Simulation summary

* MnNiSi [Pnma]: PET-OMat-S (machine-learned potential) formation energy -0.50 eV/atom
* D022 titanium trialuminide: HSE06 density of states within about 0.4 eV of the Fermi level 0.340 states/eV per atom
* ordered YSn0.5Ge0.5 [Amm2], 3 + 3 superlattice: r²SCAN mean distance from Ge to its 9 nearest neighbours 3.025 Å
* GdInAl2 [P4/mmm]: GGA-PBEsol density 6.549 g/cm³, mean distance to the nearest neighbour 3.069 Å, lattice constant a 4.389 Å, lattice constant c 4.292 Å, mean distance from Gd to its 12 nearest neighbours 3.081 Å
* chalcopyrite copper gallium sulfide: mBJ median energy of the optical transitions 6.421 eV
* Pt5Pb [Cmmm]: r²SCAN density of states within about 0.4 eV of the Fermi level 0.793 states/eV per atom
* SrGeO3 [Pm-3m]: BEEF-vdW density of states within about 0.4 eV of the Fermi level 0.185 states/eV per atom
* beta-molybdenum digermanide: PET-OMat-S (machine-learned potential) volume 15.4 Å³/atom; vs lab value: MoGe2 (Pnma): volume = 15.65 Å³/atom (diffraction)